Computed values

* ordered KSn<sub>0.5</sub>Ge<sub>0.5</sub>Cl<sub>3</sub> in Pm: r2SCAN meta-GGA mean atomic volume 30.1 Å³/atom
* MoSSe in Cm: vdW-DF2 (remark: doubtful) electron band mass 0.65 m_0
* 2H-SiC in P63mc, -1.5% uniaxial strain along [0001], other dimensions held: r2SCAN meta-GGA (remark: without LO-TO splitting) highest-frequency Γ mode without LO–TO splitting 873 cm⁻¹; vs experimental value: unstrained SiC (3-layer polytype, F-43m): highest zone-centre phonon = 795 cm⁻¹ (Raman)
* ordered Si<sub>0.5</sub>Ge<sub>0.5</sub> in Pmna: GW (G0W0 from PBE) calculated band gap E<sub>g</sub> 0.89 eV; vs experimental value: Si0.5Ge0.5 (alloy, amorphous): optical gap = 1.45 eV (film, hydrogenated a-Si,Ge:H, about 50 at.% Ge, glow discharge, Tauc plot)
* GeBiSbSe4 in I-4m2: DFT-LDA E<sub>f</sub> -0.13 eV per atom
* MoAsI in P-6m2: rev-vdW-DF2 E<sub>f</sub> 0.09 eV per atom
* ordered Cd<sub>0.5</sub>Zn<sub>0.5</sub>Cl<sub>2</sub> in I-4, (100) plane strained biaxially by -1.5%, remaining dimensions unchanged: DFT (PBEsol) direction-averaged hole mass m<sub>h</sub> (harmonic mean) 1.111 m_0
* NZr in Fm-3m, with the lattice vectors of TiN: LAK near-Fermi-level density of states (DOS, window half-width ≈ 0.2 eV) 0.257 states/eV per atom, average Fermi velocity 12.35 10⁵ m/s